Calculated properties

[PET-OMat-S (machine-learned potential)] rock-salt GdBi, -1.6% (111) biaxial strain: atomic volume = 32.6 Å3/atom
[PBE0@PBE] hexagonal CdTe (No. 186): calculated E_gap = 2.24 eV [measured: CdTe (P63mc): band gap 1.47 eV (film, UV-Vis absorption)]
[r²SCAN] pyrite-type MgTe₂, +1.5% (111) biaxial strain: atomic volume = 30.2 Å3/atom [measured: unstrained MgTe2 (Pa-3): volume 28.89 Å³/atom (diffraction)]
[PBEsol] ZrMo₂O₈, sheet, uniaxial strain of +1.6% in the sheet plane, transverse to the shortest primitive vector: IP = 8.81 eV
[PBE] TaN (I41md), -1% biaxial strain in the (110) plane: energy relative to the unstrained structure = 5.123 meV atom⁻¹, avg. in-plane stress (+ = tension) = -7.670 GPa
[PBE] hexagonal HfWN₂ (No. 187): ΔEf = -0.89 eV per atom
[PBE+U] orthorhombic Pb₂CoF₆ (No. 64): largest on-site spin moment = 2.780 μB
[PBE] tetragonal CrMn₂ScN (No. 123): electronic DOS in a window of about ±0.2 eV centered on the Fermi energy = 0.774 states/eV per atom, spin polarization P close to the Fermi level = -22.43 %, largest on-site spin moment = 1.532 μB
[PBEsol] Cu3Au-type Mg₃In: a-axis lattice constant = 4.452 Å, mass per unit volume = 3.533 g/cm³, avg. NN distance rNN = 3.148 Å
[TPSS] WC-type NbN: electronic DOS in a window of about ±0.2 eV centered on the Fermi energy = 0.101 states/eV per atom
[LDA] Bi5Sb3 (R3m): stiffness matrix element C44 = 24.18 GPa, VRH Poisson's ratio = 0.286, isotropic aggregate VP = 2.865 km s⁻¹, vt (polycrystal) = 1.569 km s⁻¹, ΘD (elastic) = 163.8 K
[CHGNet 0.3.0 (machine-learned potential)] ST12 Ge (remark: doubtful: it relaxed to a cell whose proportions differ from the given one's by over 8%): lowest optical phonon frequency at Γ (imaginary shown as negative) = 17.25 cm-1
[HSE06] rutile (TiO₂), sheared by +5.4% between the [110] and [001] axes: calculated smallest valence-to-conduction band gap at the same k-point = 3.273 eV [measured: unstrained TiO2 (rutile, P42/mnm): smallest direct gap 3.2 eV]
[PBE] orthorhombic Si₇C₆Ge (No. 44): atomic volume = 11.6 Å3/atom
[PBE] tetragonal Cu₂ZnZrSe₄ (No. 121): conduction-band effective mass = 0.62 m_e
[LDA] cubic perovskite BaSnO₃: VRH Poisson's ratio = 0.242, isotropic aggregate VP = 6.404 km s⁻¹, vt (polycrystal) = 3.734 km s⁻¹, ΘD (elastic) = 515.6 K [measured: Poisson's ratio 0.221 (polycrystal, 95% dense, ultrasonic pulse-echo), longitudinal speed of sound 6373 m/s (cubic, ceramic, about 95% dense, ultrasonic pulse-echo), transverse speed of sound 3814 m/s (cubic, ceramic, ultrasonic pulse-echo), Debye temperature 522 K (cubic, ceramic, from elastic constants)]
[PBEsol] orthorhombic LaAlO₃ (No. 74), under 2 GPa: atomic volume = 10.7 Å3/atom [measured: LaAlO3 (Pm-3m) at ambient pressure: volume 11.08 Å³/atom (diffraction)]
[LDA] InGaAl2Sb4 (Cm): hole eff. mass (directional harmonic avg.) = 0.108 m_e, Hill-averaged shear modulus GH = 29.84 GPa, E_Hill = 75.48 GPa, VRH Poisson's ratio = 0.265, empirical-model Hv = 4.505 GPa
[GLLB-SC] cubic Mg₄TeSe₃ (No. 215): calculated E_gap = 4.27 eV
[PET-MAD-S 1.6 (machine-learned potential)] HfZrSe₄, sheet, +1% uniaxial strain along the shortest lattice vector: lowest optical phonon frequency at Γ (imaginary shown as negative) = 55.88 cm-1
[mBJ] orthorhombic SnSi₃O₈ (No. 71): conduction-band effective mass = 0.40 m_e
[PBEsol] monoclinic SnTi₂O₆ (No. 5): average nearest-neighbor distance at the 4-coordinate Ti site = 1.810 Å
[GFN1-xTB (tight binding)] BN, sheet, +2% in-plane biaxial strain: energy relative to the unstrained structure = 23.47 meV atom⁻¹, average in-plane stress σ2D (+ tensile, − compressive) = 6.595 N/m
[PBE+D3(BJ)] monoclinic Hf₄SSe₅Te₂ (No. 6), at the lattice parameters of Mo₄SSe₅Te₂: avg. NN distance rNN = 2.612 Å, average nearest-neighbor distance at the 6-coordinate Hf site = 2.662 Å